[PBE+D3(BJ)] trigonal ordered SnS₁.₂₅Se₀.₇₅ (P3m1), -1.5% isotropic strain within the (0001) plane: calculated minimum direct band gap = 0.648 eV; vs experiment: unstrained SnS1.25Se0.75 (alloy, P-3m1): optical gap 1.71 eV (300 K, piezoreflectance)
[PET-OMat-S (machine-learned potential)] cubic germanium monosulfide (F4̄3m) (remark: doubtful: it includes the strain energy of another functional's geometry): energy per atom referenced to the Pnma structure = 269.6 meV per atom